Computed values

Within DFT (PBE), a neutral nitrogen vacancy (V_{N}) (site 7 of 16) in triclinic Si9Ge3N16 (P1, triclinic) (periodic cell with 28 atoms) is found to have a net spin moment of the cell of 1 μB and a largest spin moment on one atom of 0.162 μB.
a (110)-oriented zinc-blende niobium(III) nitride surface (F-43m, cubic) (11.8-Å-thick slab) was studied in DFT (PBEsol), where its work function equals 4.4 eV. Experimentally, NbN (phase not stated) has a work function of 3.92 eV.
Within Stillinger-Weber (force field), tetragonal Zn4Se2TeS (I-42m, tetragonal) is found to have a volume of 24 Å³/atom.
Within DFT (PBE), a neutral manganese vacancy (Vac_{Mn}) in orthorhombic VMnB4 (vanadium manganese boride) (Pmmm, orthorhombic) (periodic cell with 24 atoms) is found to have a density of states within about 0.4 eV of the Fermi level of 0.408 states/eV per atom, a spin polarisation near the Fermi level of 6.53 %, a net spin moment of the cell of 4.161 μB and a largest spin moment on one atom of 2.022 μB.
Within DFT (PBEsol), tetragonal Ce2BiO2 (cerium bismuth oxide) (I4/mmm, tetragonal) (remark: doubtful) is found to have a density of states within about 0.2 eV of the Fermi level of 1.997 states/eV per atom.
Within vdW-DF2, Zr substituting for In in AuInTe2 (P3m1) (1 in 9) is found to have a density of states within about 0.4 eV of the Fermi level of 0.289 states/eV per atom.
Within DFT-LDA, the (100) surface of GaSb (I-4m2) (13.6 Å film) is found to have a work function of 4.4 eV. Measurements on GaSb (F-43m) find a work function of 4 eV (single crystal, (100) face, p-type).
Within DFT-LDA, the (001) surface of alpha-cristobalite SiO2 (P41212) (8.8 Å film) is found to have an ionization potential of 8.4 eV. As measured, SiO2 (amorphous) has an ionisation energy of 9.4 eV.
Within r2SCAN meta-GGA, a neutral Zn-on-In antisite in InGaZnO4 (Imma) (28-atom cell) is found to have a net spin moment of the cell of 1 μB and a largest spin moment on one atom of 0.131 μB.
Within MACE-MPA-0 (machine-learned potential), rhombohedral Mg2Zn3O5 (magnesium zinc oxide) (R3m, rhombohedral) is found to have a formation energy of -2.0 eV/atom.
Arsenic at the selenium position (As_{Se}) (site 4 of 4) in monoclinic Hf2ZrS2Se4 (Cm, monoclinic) (1 in every 12 substituted) was studied in r2SCAN+D3(BJ), where its lattice constant a equals 13.71 Å, its lattice constant b equals 3.713 Å, its lattice constant c equals 8.797 Å, its mean distance from the doped site to its 3 nearest neighbours equals 2.653 Å and its change in volume per atom equals -1.241 %.
A 2D slab of monoclinic TaWS4 (tantalum tungsten sulfide) (Cm, monoclinic) (layer count 1) was studied in optB88-vdW, where its formation energy equals -1.0 eV/atom.
Within MACE-MPA-0 (machine-learned potential), a neutral Al vacancy in AlGaF6 (P4/mmm) (32-atom cell, from the pure elements) is found to have a formation energy of 17.5 eV.
CuCr2Se4 (Fd-3m) was studied in PET-OMat-S (machine-learned potential), where its volume equals 20 Å³/atom. Experimentally, it has a volume of 19.72 Å³/atom (293 K, diffraction).
monoclinic Sc3InGa2N6 (scandium indium gallium nitride) (P2/m, monoclinic) was studied in DFT (PBE), where its electron effective mass equals 0.33 m_e.
Within r2SCAN meta-GGA, a (100)-oriented beta-BaZn2P2 surface (5.9-Å-thick slab) is found to have a mean distance to the nearest neighbour of 2.540 Å, a distance between the film's outermost nuclei of 4.287 Å and a shortest distance between two atoms of 2.276 Å.
Within DFT (PBEsol), tetragonal NiIn2 intermetallic (I4/mcm, tetragonal) is found to have a density of states within about 0.4 eV of the Fermi level of 0.488 states/eV per atom.
Within MS2, a sheet of SnZnSSe (R3m) (3 layers) (remark: doubtful) is found to have an ionization potential of 4.9 eV.
A 2D slab of GeCrTe3 was studied in DFT (PBE) (remark: doubtful: it includes the strain energy of another functional's geometry), where its formation energy equals -0.1 eV/atom.
Within SevenNet-l3i5 (machine-learned potential), rhombohedral Cd2SSe (R3m, rhombohedral) is found to have a formation energy of -0.6 eV/atom.
Within PBEsol+D3, a (010)-oriented monoclinic MgCd3S2Se2 surface (Cm, monoclinic) (10.5-Å-thick slab) is found to have an electron affinity of 4.3 eV.
Within DFT (PBEsol), orthorhombic W2TeMoO12 (Pmmm, orthorhombic) is found to have a volume of 14 Å³/atom.
Within DFT (PBEsol), tetragonal Ni4ZnCdO8 (nickel zinc cadmium oxide) (I-4, tetragonal) is found to have a volume of 10 Å³/atom.
Within r2SCAN meta-GGA, a (0001) slab of hexagonal tantalum digermanide (TaGe2) (P6222, hexagonal) (9.0-Å-thick slab) is found to have a work function of 4.4 eV.